Simulation summary

- triclinic MgAl2SeSTe2 (space group #1): HSE06 calculated direct band gap 2.764 eV
- tetragonal YBiO2I2 (space group #99), +3% biaxial strain parallel to (001): DD-PBE0 calculated direct band gap 2.996 eV
- cubic barium strontium gold antimonide BaSrAuSb (space group #216): MS2 calculated direct band gap 1.022 eV
- CuPt-ordered Ga2PAs, +1% biaxial strain parallel to (0001): HSE06 calculated direct band gap 1.756 eV [experiment: GaP0.5As0.5 (alloy, F-43m): smallest direct gap = 2.04 eV (polycrystal, 1e+17 carriers per cm³, 300 K, electroreflectance)]
- tetragonal copper indium gallium sulfide Cu2InGaS4 (space group #82), +0.75% [110] uniaxial strain: DD-RSH-CAM calculated direct band gap 2.234 eV
- orthorhombic SiC (space group #44), +2.25% biaxial strain parallel to (010): PBE0 calculated direct band gap 3.277 eV [experiment: unstrained SiC (cubic, F-43m): smallest direct gap = 6.0 eV (300 K)]
- CaMgS2O8 (space group R-3): GW (G₀W₀@HSE06) calculated direct band gap 9.788 eV
- GaAl2P3 (space group P3m1), -3.6% biaxial strain in the (0001) plane: HSE06 calculated direct band gap 3.317 eV
- Ga2AlN3 (space group I-4m2), at 7.5 GPa: evGW@r²SCAN calculated direct band gap 4.723 eV [experiment: Ga2AlN3 (alloy, P63mc): band gap = 4.09 eV (film, photoluminescence peak)]
- rhombohedral RbBaSrO6Br (space group #160), keeping the RbBaSrO6I lattice: HSE06 calculated direct band gap 2.544 eV
- monoclinic Ag3AsS2Te2 (space group #5), keeping the Ag3SbS2Te2 lattice: r²SCAN calculated direct band gap 0.184 eV
- wurtzite AlP (space group P63mc), at 2 GPa: HSE06 calculated direct band gap 3.384 eV [experiment: AlP (zincblende, F-43m) at ambient pressure: smallest direct gap = 3.63 eV (at zone centre, extrapolated to 0 K)]